DFT results

The (100) facet of CrV₅W₂ [I4/mmm] (8.5 Å film) was studied in MACE-MPA-0 (machine-learned potential), where its surface energy equals 2.67 J/m2.
In experiments on FePd3 (ordered AuCu3 type, Pm-3m), the ordered moment is 2.73 μB (for Fe). Within DFT (r2SCAN), FePd₃ [I4/mmm] is found to have a density of states within about 0.2 eV of the Fermi level of 0.524 states/eV per atom, a mean Fermi velocity of 4.001 10⁵ m/s, a spin polarisation near the Fermi level of -41.15 % and a largest spin moment on one atom of 3.540 μB.
Vac_Pt× in a sheet of MnPt₂Se₆ (27-atom cell) was studied in hybrid DFT (HSE06), where its theoretical widest gap near the Fermi level equals 0.606 eV, its theoretical gap between filled and empty levels equals 0.606 eV, its net spin moment of the cell equals 9 μB and its largest spin moment on one atom equals 3.723 μB.
Within DFT (r2SCAN), Pt_Au in Au₂Nb₃ [I4/mmm] (1 in 10) is found to have a lattice constant a of 3.395 Å, a lattice constant c of 15.29 Å, a mean distance from the doped site to its 14 nearest neighbours of 3.022 Å and a change in volume per atom of -0.355 %.